{"formula": "Gd2EuO3", "sg": "No. 44", "xc": "HSE03", "magnetic moment [μB per atom]": 0.0}
{"formula": "MnFeB8", "sg": "P2/m", "case": "+2.25% shear strain between [100] and [010]", "xc": "DFT (PBE)", "magnetic moment [μB per atom]": 0.0}
{"formula": "Mo2ReS6", "sg": "No. 156", "xc": "r2SCAN+rVV10", "magnetic moment [μB per atom]": 0.1}
{"formula": "VSnS3Se", "sg": "No. 156", "xc": "PW91", "magnetic moment [μB per atom]": 0.2}
{"formula": "Hf2CoPt3Si4", "sg": "No. 115", "case": "(001)-plane biaxial strain: +4.5%", "xc": "LAK", "magnetic moment [μB per atom]": 0.1}
{"formula": "K2NiInF7", "sg": "Ima2", "xc": "r2SCAN meta-GGA", "magnetic moment [μB per atom]": 0.0}
{"formula": "Mn6IrCoN2", "sg": "Fm-3m", "xc": "DFT (PBE)", "magnetic moment [μB per atom]": 1.0}
{"formula": "Co2PdNi", "sg": "No. 166", "case": "(0001)-plane biaxial strain: -3%", "xc": "DFT (PBEsol)", "magnetic moment [μB per atom]": 1.0}
{"formula": "TiPtSe2Te2", "sg": "P-3m1", "case": "at 2 GPa", "xc": "DFT (PBEsol)", "magnetic moment [μB per atom]": 0.0}
{"formula": "Ca2AsVO6", "sg": "No. 36", "xc": "r2SCAN meta-GGA", "magnetic moment [μB per atom]": 0.0}
{"formula": "Cu5Co3", "sg": "P-6m2", "xc": "DFT (PBEsol)", "magnetic moment [μB per atom]": 0.6}
{"formula": "NaLiCrO3", "sg": "No. 1", "xc": "r2SCAN meta-GGA", "magnetic moment [μB per atom]": 0.3}
{"formula": "CrAl3O6", "sg": "No. 146", "case": "P = 1.5 GPa", "xc": "SCAN", "magnetic moment [μB per atom]": 0.3}
{"formula": "SrMnF4", "sg": "No. 140", "xc": "PBEsol+U", "magnetic moment [μB per atom]": 0.8}
{"formula": "Zn2Fe2Nb2O9", "sg": "No. 9", "xc": "PBE+U", "magnetic moment [μB per atom]": 0.5}
{"formula": "K3V2F9", "sg": "P-62c", "xc": "r2SCAN meta-GGA", "magnetic moment [μB per atom]": 0.3}
{"formula": "FeCo4", "sg": "No. 139", "case": "-2% uniaxial strain parallel to [100]", "xc": "DFT (PBEsol)", "magnetic moment [μB per atom]": 1.8, "experiment": "unstrained Fe0.2Co0.8 (alloy): saturation moment per atom 1.95 μB"}
{"formula": "Co2PtNi2", "sg": "R-3m", "case": "-0.8% biaxial strain in the (0001) plane", "xc": "DFT (PBE)", "magnetic moment [μB per atom]": 1.0}
{"formula": "LuFe2O4", "sg": "C2/m", "case": "+1% biaxial strain in the (001) plane", "xc": "DFT (PBE)", "magnetic moment [μB per atom]": 0.0, "experiment": "unstrained LuFe2O4 (R-3m): net moment 0.414 μB/atom (a saturated moment, from the magnetisation)"}
{"formula": "Ba2MnVO6", "sg": "No. 25", "xc": "r2SCAN meta-GGA", "magnetic moment [μB per atom]": 0.4}
{"formula": "nickel", "case": "+0.8% uniaxial strain parallel to [001]", "xc": "DFT-LDA", "magnetic moment [μB per atom]": 0.6, "experiment": "unstrained Ni (Fm-3m): saturation moment per atom 0.62 μB (experimental value quoted from the CRC Handbook)"}
{"formula": "Cs2NaMnF6", "sg": "No. 225", "xc": "DFT (PBE)", "magnetic moment [μB per atom]": 0.4}
{"formula": "NbTi3O8", "sg": "No. 12", "case": "(001)-plane biaxial strain: +1.5%", "xc": "revTPSS", "magnetic moment [μB per atom]": 0.1}
{"formula": "TlMnF3", "sg": "Pm-3m", "case": "+2.25% uniaxial strain along [001]", "xc": "DFT (PBE)", "magnetic moment [μB per atom]": 0.0}
{"formula": "Fe5Si3", "sg": "P63/mcm", "case": "-1% biaxial strain in the (0001) plane", "xc": "RPBE", "magnetic moment [μB per atom]": 1.0, "experiment": "unstrained Fe5Si3 (D8_8 (Mn5Si3 type), P63/mcm): saturation moment per atom 0.606 μB (0 K)"}
{"formula": "La2TiGaO6", "sg": "No. 123", "case": "P = 20 GPa", "xc": "DFT (PBEsol)", "magnetic moment [μB per atom]": 0.1}
{"formula": "L10 CoPd", "case": "in the ferromagnetic phase", "xc": "DFT (PBEsol)", "magnetic moment [μB per atom]": 1.1, "experiment": "CoPd (alloy, Fm-3m): saturation moment per atom 1.165 μB (magnetic induction)"}
{"formula": "CdFe4P4S", "sg": "I4/mmm", "xc": "PW91", "magnetic moment [μB per atom]": 0.4}
{"formula": "Fe7Co4Pt3", "sg": "No. 123", "xc": "RPBE", "magnetic moment [μB per atom]": 2.0}
{"formula": "Ti3VO8", "sg": "Cm", "xc": "mBJ", "magnetic moment [μB per atom]": 0.1}
{"formula": "Cs2NaCr3F12", "sg": "No. 166", "xc": "PBE+U", "magnetic moment [μB per atom]": 0.5}
{"formula": "hcp cobalt", "sg": "No. 194", "xc": "r2SCAN+rVV10", "magnetic moment [μB per atom]": 1.7, "experiment": "saturation moment per atom 1.7 μB (0 K)"}